Calculated properties

We ran r2SCAN+rVV10 on vacancy-ordered double perovskite Rb2PtBr6 [Fm-3m] and found that its net magnetic moment μ is 0.00 μ_B/atom.
When tetragonal LiMoO6Os [#113] is calculated with r2SCAN meta-GGA, the net magnetic moment μ is 0.00 μ_B/atom.
When Al2Sb4O13 [C2/m] is calculated with r2SCAN meta-GGA, the net magnetic moment μ is 0.00 μ_B/atom.
We ran r2SCAN+rVV10 on HoCuF4 [Cmmm] (remark: 4f moments left out) and found that its net magnetic moment μ is 0.00 μ_B/atom.
When tetragonal Co2KS2 [#139] is calculated with r2SCAN meta-GGA (remark: the magnetic order is undecided), the net magnetic moment μ is 0.00 μ_B/atom.
We ran r2SCAN meta-GGA on cubic BeNi2Si [#225] and found that its net magnetic moment μ is 0.00 μ_B/atom.
When orthorhombic O3RbV [#57] is calculated with DFT (PBE), the net magnetic moment μ is 0.00 μ_B/atom.
When Cs2LuAgC6 [Imm2] is calculated with r2SCAN meta-GGA, the net magnetic moment μ is 0.00 μ_B/atom.
We ran r2SCAN meta-GGA on Mn4Au5Sn4 [P-43m] and found that its net magnetic moment μ is 1.33 μ_B/atom.
We ran r2SCAN meta-GGA on rhombohedral AgCrSe2 [#160] and found that its net magnetic moment μ is 0.75 μ_B/atom. In experiments on AgCrSe2 (hexagonal delafossite-type, polar R3m), the saturation moment per atom is 0.7 μB (single crystal, in a saturating field, pulsed-field magnetization).
We ran r2SCAN meta-GGA on hexagonal Nb2Os3Si [#194] and found that its net magnetic moment μ is 0.00 μ_B/atom.
When CePt2O6 [P-31m] is calculated with r2SCAN meta-GGA, the net magnetic moment μ is 0.00 μ_B/atom.